Formula  Symmetry  Case  Method  V/N [Å3/atom]  measured
Ti3WC4  Pm-3m  -  PBE  10.2  -
RbSrInP₂  P4̄m2  -  PBEsol  35.8  -
In4GaSb5  R3m  -  PBE  35.2  -
PdSeS  Pca2₁  under biaxial strain of -0.75% in the (001) plane  rVV10  21.1  -
TaNb  Cmmm  -  LDA  17.2  -
Ga₄Te₃Se  P3m1  -  PBE+D3(BJ)  28.6  -
BeZnSeTe  Pmm2  under biaxial strain of +1.2% in the (100) plane  PET-MAD-S 1.6+D3(BJ) (machine-learned potential)  23.5  -
ZnPdO₂  Pmna  -  PBE  12.6  -
PbSn₃S₄  R3̄m  at 1.5 GPa  LDA  23.1  -
Ta8CN7  Pm  +3% uniaxial strain along [100]  PET-MAD-S 1.6 (machine-learned potential)  13.1  -
PtSi4  P4/nbm  -4.5% uniaxial strain along [100]  PBE  15.2  -
AuScSeTe  P3m1  at 2 GPa  MACE-MPA-0 (machine-learned potential)  28.3  -
NbMoN₂  P3̄m1  at 15 GPa  r²SCAN  10.0  -
MoAl₂B₂  Imm2  -  PET-OMat-S (machine-learned potential)  12.6  -
B₅P₃N₂  R3m  -  PET-OMAD-S (machine-learned potential)  9.3  -
Zr₄VC₅  R3̄m  under biaxial strain of -0.75% in the (0001) plane  PBEsol  11.8  -
IrPt  Pm3̄m  -  r²SCAN  15.1  -
HfZrCN  R3m  +2% biaxial strain in the (0001) plane  PBE  12.7  -
NaLiMg₂F₆  Amm2  under biaxial strain of +2% in the (100) plane  PET-OMat-S (machine-learned potential)  11.4  -
IrPdSi₂  Pmn2₁  under biaxial strain of -1.5% in the (001) plane  PBEsol  14.1  -
LuBi2O4Cl  P4/mmm  -  MACE-MPA-0 (machine-learned potential)  16.9  volume = 16.18 Å³/atom (diffraction)
PbVNSb  P3m1  -  PET-OMat-S (machine-learned potential)  20.7  -
MgZn3O4  P-43m  +3% uniaxial strain along [001]  PBE  12.4  -
H2NiSeO5  C2/c  -  PBE  10.8  -